Simulation summary

HSE with 25% exact exchange (33% in cubic BN) gives BAs, doped with 10^19.1 cm⁻³ Be, grown at 900 °C with anion share 0.5 a log10 of the p-type carrier density in 1/cm³ of 19.10, an acceptor level measured from the valence-band edge of 0.0488 eV, a log₁₀ of the solute saturation concentration in cm⁻³ of 19.02 and a supersaturation expressed as a chemical potential difference of 0.0357 eV.
r2SCAN meta-GGA gives orthorhombic Pd₂SrY (Pmmn) an average volume per atom of 25 Å^3/atom.
r2SCAN meta-GGA gives CaSeO4 (I41/a) an E_form of -1.8 eV per atom. In the lab, CaSeO4 (phase not stated) shows a formation enthalpy of -265.25 kcal/mol, or -1.9171 eV/atom (298 K).
r2SCAN meta-GGA predicts that orthorhombic Ni₂SiY (Pnma) has an E_form of -0.7 eV per atom.
r²SCAN+rVV10 predicts that NbOCl2F (Cmc21) has an average volume per atom of 21 Å^3/atom.
r²SCAN+rVV10 gives orthorhombic ClScSe (Pmmn) a magnetic moment of 0.0 μB/atom.
r2SCAN meta-GGA gives orthorhombic Au₂Pb (Pbcn) an E_form of -0.1 eV per atom. As measured, Au2Pb (Fd-3m) has a formation enthalpy of -0.03213 eV/atom (298 K, drop solution calorimetry in liquid lead).
r2SCAN meta-GGA gives trigonal Al₂B₃Ga (P3̄m1) an average volume per atom of 11 Å^3/atom.
r²SCAN+rVV10 predicts that sylvanite (AgAuTe₄) has an average volume per atom of 28 Å^3/atom. Measurements on it find a volume of 27.81 Å³/atom (diffraction).
Our DFT code (r²SCAN) gives GaSb doped to 10^19.35 cm⁻³ with zinc, grown at 400 °C in 10^−4 bar of hydrogen with the anion chemical potential a fraction 0.5 of the way from the anion-poor to the anion-rich limit, and subsequently annealed at 350 °C a log10 of the p-type carrier density in 1/cm³ of 19.35, a log₁₀ of the solute saturation concentration in cm⁻³ of 20.52 and a supersaturation expressed as a chemical potential difference of -0.524 eV.
HSE06 hybrid DFT gives trigonal CuScSe₂ (P3m1) a calculated smallest valence-to-conduction band separation at the same k-point of 2.26 eV.
r2SCAN meta-GGA gives rhombohedral AlRu₄Si₃ (R3) an average volume per atom of 13 Å^3/atom.
r2SCAN meta-GGA gives BaLaGaO4 (P212121) a crystal density of 6.33 g/cc, an energy relative to the most stable decomposition products of -19 meV/atom and a cohesive energy (E_coh) of 5.87 eV per atom.
r2SCAN meta-GGA predicts that monoclinic CCa₃N₂S₂ (C2/m) has an E_form of -1.7 eV per atom.
RPBE against the same mixture gives hexagonal CO₂W₂ (P6₃/mmc) (compare: mixture) a RPBE formation energy with respect to the mixture of competing phases of -32 meV/atom.
r²SCAN+rVV10 predicts that the monoclinic NiO₄Pd(100) surface (P2/c) has a semi-local DFT electron affinity (EA) of 6.98 eV and an ionisation potential from a semi-local functional of 8.16 eV.
DFT (PBE) predicts that the NaCl-type SZn(331) surface (remark: perhaps lowered by a distortion) has a surface energy per unit area of 0.1 J/m2.
r2SCAN meta-GGA predicts that interstitial O in Rb8Sb2O9 (P-1) has a binding energy of a single interstitial O atom of 1.16 eV, a volume occupied by a single inserted O atom of -5.8 Å3 and a net cell magnetic moment change ΔM for one added O atom of 0.00 μB.
HSE06 hybrid DFT gives hexagonal AsNaSr (P6̄2m) a calculated bandgap energy of 1.6 eV.
Our DFT code (r²SCAN) predicts that a sample of MoS₂ with 10^18.5 Ta and 10^16.6 O dopant atoms per cubic centimeter that was grown at 1100 °C (anion share 1, hydrogen pressure 10^−4 bar) before annealing at 600 °C (remark: hydrogen from H2 or its compound with the anion, whichever gives it the lower chemical potential; an upper limit) has a log₁₀(compensating charge density/cm⁻³) of 12.
r2SCAN meta-GGA gives an O self-interstitial in gamma-Li₃O₄V a binding energy of a single interstitial O atom of -1.14 eV, a volume occupied by a single inserted O atom of 9.0 Å3 and a net cell magnetic moment change ΔM for one added O atom of 0.00 μB.
r²SCAN+rVV10 gives Ca3La8N9H2 (R3m) a crystal density of 5.75 g/cc, an energy relative to the most stable decomposition products of 19 meV/atom, a cohesive energy (E_coh) of 5.38 eV per atom and a N(E_F) of 0.09 per eV per atom.
r2SCAN meta-GGA gives orthorhombic PbS₃Zr (Pnma) an E_form of -1.4 eV per atom.
VASP (HSE06 single points, Freysoldt) predicts that an isolated Sn impurity in HfO₂ at Δμ(O) = −2 eV has a thermal trap depth of the first electron of 0.770 eV, a photoionization energy of the first trapped electron of 1.93 eV, an effective correlation energy U of -0.278 eV and an E_B of 0.000 eV.
HSE06 hybrid DFT predicts that Cs2HfF6 (P-3m1) has a calculated bandgap energy of 9.7 eV.
Our DFT code (r²SCAN) gives SnS doped to 10^20 cm⁻³ with potassium and grown at 700 °C with the anion chemical potential a fraction 1 of the way from the anion-poor to the anion-rich limit (remark: in holes, at the solubility limit) a base-10 logarithm of the doping limit per cm³ of 20.43.
r²SCAN+rVV10 predicts that the tetragonal Be₄CsLaN₄(001) surface (P4/nbm) has a valence band maximum below the vacuum level of 1.3 eV.
VASP (HSE06 on PBE+U geometries) gives the Li–O complex in 4-nm-thick Ga₂₃In₁₃N₃₆ a defect level above the VBM of 0.6987 eV, an electron capture barrier of 0.160 eV, a log10(τ_SRH) of -7.71 s and a log10 of the internal quantum efficiency (IQE) at 10 A/cm² of 0.956 %.
r2SCAN meta-GGA gives orthorhombic O₃PbSr a crystal density of 7.71 g/cc, an energy relative to the most stable decomposition products of -23 meV/atom and a cohesive energy (E_coh) of 4.56 eV per atom. Measurements on O3PbSr (Pnma) find a density of 7.79 g/cm³ (orthorhombic distorted perovskite).
VASP (PBEsol) gives a GaAs–GaP alloy (15% GaP) with germanium and tellurium doping levels of 10^18.85 and 10^18.8 cm⁻³, respectively, grown at 1000 °C (anion share 0.5, hydrogen pressure 10^−1 bar) and post-annealed at 475 °C a log10 of the p-type carrier density in 1/cm³ of 12.20, a log₁₀ of the solute saturation concentration in cm⁻³ of 20.36 and a supersaturation expressed as a chemical potential difference of -0.407 eV.
r2SCAN meta-GGA gives the orthorhombic Pd₃Te₂(130) surface (Cmcm) a surface energy per unit area of 0.5 J/m2.
DFT (PBE) predicts that tetragonal NaNi₂P₂ (I4/mmm) has a magnetic moment of 0.0 μB/atom.